First-principles data

Crystal, Space group, Case, Functional, Result, experiment
Sn2ZnO3, Cmme, -, rev-vdW-DF2, average volume per atom 18 Å³ per atom, -
B1 ZrN, -, -, GGA-PBEsol, average DOS within approximately ±0.2 eV of the Fermi level 0.326 states/eV per atom; VRH shear modulus G 161.9 GPa; polycrystalline Young's modulus (Hill) 404.9 GPa; C11 589.5 GPa; C12 110.1 GPa; C44 124.0 GPa, "shear modulus 160 GPa, Young's modulus 510 GPa (fcc), C11 471 GPa (295 K, neutron scattering), C12 88 GPa (rock salt), C44 138 GPa (rock salt)"
FeGaO3, R32, -, r²SCAN, calculated lowest direct bandgap 1.905 eV, "FeGaO3 (rhombohedral, R3c): band gap 2.26 eV (film, nanostructure, UV-vis absorption)"
ordered W0.75Mo0.25, "C2/m, no. 12", ordered R-3m structure, PET-OMAD-S (machine-learned potential), average volume per atom 16 Å³ per atom, -
BaSrHfPbO6, "P42/mmc, no. 131", -, GGA-PBEsol, C33 289.4 GPa; C44 68.80 GPa, -
CoAgCu2, "Cmmm, no. 65", -, LDA, magnetization M 0.4 Bohr magnetons per atom, -
HfTiSiGe, "Pm, no. 6", -, GGA-PBEsol, average DOS within approximately ±0.4 eV of the Fermi level 0.524 states/eV per atom, -
CdHg2, "P6/mmm, no. 191", -, GGA-PBE, average volume per atom 26 Å³ per atom, -
Mg2CdZnSe4, "Pm, no. 6", -, PET-MAD-S 1.6 (machine-learned potential), incompressibility 51 GPa, -
SiO2, P6222, -2% biaxial strain in the (11-20) plane, r2SCAN+D4, energy relative to the unstrained structure 7.910 meV per atom; mean biaxial stress (tension positive) -4.319 GPa, -
KTaS3, Pm-3m, -, GGA-PBE, average volume per atom 23 Å³ per atom, -
AlB2-type HfB2, P6/mmm, -0.8% uniaxial strain along [0001], SCAN, average volume per atom 10 Å³ per atom, unstrained HfB2 (P6/mmm): volume 9.90 Å³/atom (diffraction)
face-centered cubic Hf, -, -, PBE+SOC, average DOS within approximately ±0.2 eV of the Fermi level 1.514 states/eV per atom, -
InAl2Sb3, "P3m1, no. 156", -, r²SCAN, transverse elastic wave velocity in the polycrystal 2.462 km s⁻¹; Debye temperature (elastic) 258.6 K, -
RbKBrI, "P4/mmm, no. 123", -, r²SCAN, effective mass of electrons 0.37 m₀, -
Ag2Ga2SSe3, "P3m1, no. 156", -, r2SCAN+rVV10, average DOS within approximately ±0.2 eV of the Fermi level 0.392 states/eV per atom, -